DFT results

compound	symmetry	case	method	remark	result	measured
chalcopyrite AgGaS2	I-42d	-	mBEEF	-	average volume per atom 21.8 Å³ per atom	volume = 21.30 Å³/atom (diffraction)
CdMnOS	Pmmn	90° spiral spin structure	PBEsol	doubtful	ΔE vs. the calculation with initially parallel spins 5.408 meV per Mn atom	-
tellurium	Pm3̄m	-	vdW-DF3-opt1	-	bulk modulus B 55 GPa	Te (trigonal chain structure, P3121): bulk modulus = 19.4 GPa (high-pressure x-ray diffraction)
chromium nitride	P6₃/mmc	-	MACE-MPA-0 (machine-learned potential)	-	average volume per atom 8.1 Å³ per atom	CrN (Fm-3m): volume = 8.92 Å³/atom (diffraction)
YInS3	Cmc21	-	PET-OMAD-S+D3(BJ) (machine-learned potential)	without LO-TO splitting	highest phonon wavenumber at q = 0 (without LO–TO splitting) 360 cm⁻¹	-
Pb₃Hg₃SeTe₅	Cm	-	MACE-MPA-0 (machine-learned potential)	-	lowest q = 0 optical phonon frequency ν_opt (minus sign if imaginary) 15.81 cm⁻¹	-
gold(III) chloride	P2₁/c	-	evGW0@r²SCAN	-	calculated minimum direct energy gap 4.151 eV	-
CdSnSeTe	P6₃mc	-	vdW-DF	doubtful: it includes the strain energy of another functional's geometry	heat of formation -0.31 eV per atom	-
strontium manganese platinum arsenide SrMnPtAs₂	F222	-	MS-B86bl	-	near-Fermi-level density of states (DOS, window half-width ≈ 0.4 eV) 0.462 states/eV per atom; largest atomic spin magnetic moment 3.620 μ_B	-
platinum silicide PtSi₄	Ccce	-	HSE06	-	near-Fermi-level density of states (DOS, window half-width ≈ 0.2 eV) 0.054 states/eV per atom	-
tin selenide	F4̄3m	-	LDA	doubtful: it includes the strain energy of another functional's geometry	heat of formation -0.06 eV per atom	SnSe (Pnma): formation enthalpy = -94.1 kJ/mol (298 K)
ScAuSnS3	Cmcm	-	r2SCAN	-	average volume per atom 22.4 Å³ per atom	-